Calculated properties

DFT (r2SCAN) predicts that cubic ordered Al0.75In0.25N (space group #221) has a shear modulus (Hill average) of 176.9 GPa, a Young's modulus (Hill average) of 427.7 GPa, an elastic constant C11 of 391.5 GPa, an elastic constant C12 of 172.0 GPa and an elastic constant C44 of 243.6 GPa.
PET-MAD-S 1.6 (machine-learned potential) gives rhombohedral TaSi4CGe4 (space group #160) a shear modulus (Hill average) of 33.73 GPa, a Young's modulus (Hill average) of 89.25 GPa, an elastic constant C11 of 119.4 GPa, an elastic constant C12 of 44.34 GPa, an elastic constant C13 of 68.67 GPa and an elastic constant C33 of 184.2 GPa.
PET-OMAD-S (machine-learned potential) gives trigonal ordered InP0.5As0.5 (space group #156) a shear modulus (Hill average) of 26.98 GPa, a Young's modulus (Hill average) of 70.22 GPa, an elastic constant C11 of 96.31 GPa, an elastic constant C12 of 44.51 GPa, an elastic constant C13 of 34.01 GPa and an elastic constant C33 of 112.1 GPa.
MACE-MPA-0 (machine-learned potential) predicts that fluorite-type NiSi2 has a shear modulus (Hill average) of 49.88 GPa, a Young's modulus (Hill average) of 135.8 GPa, an elastic constant C11 of 219.7 GPa, an elastic constant C12 of 135.8 GPa and an elastic constant C44 of 56.02 GPa.
PET-OMat-S (machine-learned potential) gives monoclinic WPbNa6O8 (space group #3) a shear modulus (Hill average) of 37.10 GPa and a Young's modulus (Hill average) of 92.52 GPa.
MACE-MPA-0 (machine-learned potential) predicts that cubic InRbCs2F6 (space group #225) has a shear modulus (Hill average) of 13.35 GPa, a Young's modulus (Hill average) of 34.69 GPa, an elastic constant C11 of 59.34 GPa, an elastic constant C12 of 13.59 GPa, an elastic constant C44 of 9.16 GPa and a Poisson's ratio (Hill average) of 0.299.
Measurements on TaHfC2 (alloy, Fm-3m) find a Young's modulus of 559.3 GPa. PET-OMAD-S (machine-learned potential) predicts that tetragonal TaHfC2 (space group #123) has a shear modulus (Hill average) of 168.0 GPa, a Young's modulus (Hill average) of 416.8 GPa, an elastic constant C11 of 476.6 GPa, an elastic constant C12 of 224.4 GPa, an elastic constant C13 of 95.38 GPa and an elastic constant C33 of 624.6 GPa.
SevenNet-l3i5 (machine-learned potential) gives WNbCSi (space group R3m) a shear modulus (Hill average) of 65.01 GPa, a Young's modulus (Hill average) of 174.7 GPa, an elastic constant C11 of 243.0 GPa, an elastic constant C12 of 104.8 GPa, an elastic constant C13 of 187.2 GPa and an elastic constant C33 of 342.9 GPa.
MACE-MPA-0 (machine-learned potential) predicts that trigonal ordered Hg0.5Zn0.5S (space group #156) has a shear modulus (Hill average) of 20.85 GPa, a Young's modulus (Hill average) of 55.72 GPa, an elastic constant C11 of 81.94 GPa, an elastic constant C12 of 44.49 GPa, an elastic constant C13 of 37.29 GPa and an elastic constant C33 of 110.3 GPa.
Stillinger-Weber (force field) predicts that monoclinic Zn4Te2SSe (space group #5) (C2 ordering) has a shear modulus (Hill average) of 32.87 GPa, a Young's modulus (Hill average) of 86.99 GPa, a highest zone-centre vibration of the computed cell of 417.4 cm⁻¹, an energy relative to the Amm2 order of -1.398 meV/atom, a Poisson's ratio (Hill average) of 0.324 and a longitudinal speed of sound in a polycrystal of 4.908 km/s.
Experiment gives PbS (Fm-3m) a shear modulus of 31.9 GPa (galena, 298 K, Voigt-Reuss-Hill average), a Young's modulus of 70.2 GPa (300 K, ultrasonic pulse-echo), a C11 of 126.1 GPa (rock salt, 300 K), a C12 of 29.8 GPa (300 K) and a C44 of 23 GPa (300 K). DFT-PBEsol predicts that galena (PbS) (space group Fm-3m) has a shear modulus (Hill average) of 33.24 GPa, a Young's modulus (Hill average) of 84.26 GPa, an elastic constant C11 of 149.2 GPa, an elastic constant C12 of 16.00 GPa and an elastic constant C44 of 20.03 GPa.
In the lab, CdS (P63mc) shows a shear modulus of 15 GPa (hexagonal, polycrystal, 293 K), a Young's modulus of 42 GPa (hexagonal, 293 K, polycrystal average from single-crystal data), a C11 of 90.7 GPa, a C12 of 53.2 GPa (hexagonal, single crystal, constant electric field), a C13 of 46.2 GPa (hexagonal, single crystal) and a C33 of 95.2 GPa (greenockite, single crystal). DFT (LDA) gives wurtzite CdS (space group P63mc) a shear modulus (Hill average) of 18.06 GPa, a Young's modulus (Hill average) of 49.71 GPa, an elastic constant C11 of 92.39 GPa, an elastic constant C12 of 57.70 GPa, an elastic constant C13 of 50.00 GPa and an elastic constant C33 of 103.0 GPa.